At the DFT-HSE06 level, a F–H defect pair (F_{i}–H_{i}) in zinc blende Si0.5Ge0.5 (F-43m) (atomically ordered alloy) shows a net spin moment at charge 0 of 0 μB.
According to DFT-r2SCAN, the (110) surface plane of face-centered cubic Rh (terminated by half a plane of Rh over Rh) has an E_vac − EF of 4.7 eV. When it is measured, the work function is 4.8 eV ((110) face).
At the DFT-r2SCAN level, the (0001) surface plane of Ni5P2 (P63cm) (terminated by 3 Ni over Ni) shows an E_vac − EF of 4.5 eV.
At the r²SCAN with HSE06 band edges level, interstitial H in CaMg3SiN4 (I41/a) (in the growth that favours it most) shows a formation energy (charge +1, Fermi level at VBM) of -0.89 eV and a formation energy (charge -1, Fermi level at VBM) of 3.63 eV.
According to DFT-HSE06, a Si–vacancy defect pair (Si_{As}–v_{Ga}) in ZB GaAs (remark: Si_As–v_Ga can rearrange into a lower defect) has a net spin moment at charge -2 of 0 μB and a net spin moment at charge -3 of 1 μB.
At the r²SCAN+U level, the (010) surface plane of Ag2VO(P2O7) (P21/c) (terminated by O over Ag) shows a calculated band gap energy at the crystal face of 1.99 eV.
At the DFT-r2SCAN level, the (100) surface plane of DyCrO4 zircon (terminated by O over DyCrO2) shows an isotropic part of the surface stress tensor (positive for tension) of 1.4 N/m.
According to DFT-HSE06, the (010) surface plane of Co(VO)2(PO4)2 (P21/c) (terminated by O over V, from the bulk band edges) has a VBM depth below vacuum of 8.9 eV.
At the DD-RSH-CAM level, the H interstitial (H_{i}) in ordered CdTe0.75Se0.25 (P-43m) shows a (1-/1+) charge transition level above the VBM of 1.64 eV and a (1-/1+) charge transition level below the CBM of 0.20 eV.
At the DFT-HSE06 level, a Sr–Sr defect pair (Sr_{Hf}–Sr_{Hf}) in m-HfO2 (remark: the host may rearrange around Sr_Hf–Sr_Hf(-2)) shows a net spin moment at charge -2 of 0 μB.
At the DFT-r2SCAN level, the (110) surface plane of Er2Ru3Ge5 (Ibam) (terminated by half a plane of Er over Ge) shows an E_vac − EF of 3.8 eV.
At the r²SCAN+rVV10 level, C14H8Cl4K2O5 (C2/c) shows a layer height h from lowest to highest nucleus of 16.07 Å, a stacking period per layer in the parent crystal of 15.71 Å and a shortest interlayer contact of 2.75 Å.
At the DFT-HSE06 level, a B–P defect pair (B_{Si}–P_{C}) in 4H-SiC (P63mc) (remark: B_Si–P_C(0) can rearrange into a lower defect) shows a pairing energy (isolated defects minus complex) for EF at the VBM of 1.36 eV, a pairing energy (isolated defects minus complex) for EF at midgap of 1.65 eV, a pairing energy (isolated defects minus complex) for EF at the CBM of 1.65 eV and a pairing energy (isolated defects minus complex) for neutral defects of 4.50 eV.
At the DFT-r2SCAN level, BaTi2As2O (P4/mmm) shows a mean atomic volume of 20 A^3/atom.
According to DD-RSH-CAM, Ba on the Te site (Ba_{Te}) in Ba2P2TeO9 (P-1) has a (2-/1-) charge transition level above the VBM of 2.84 eV and a (2-/1-) charge transition level below the CBM of 4.25 eV.
According to DFT-r2SCAN, the (0001) surface of NbMn2 (P63/mmc) (ending in half a plane of Mn over Nb) has a Δz of surface Mn (positive away from the slab center) of 0.05 Å.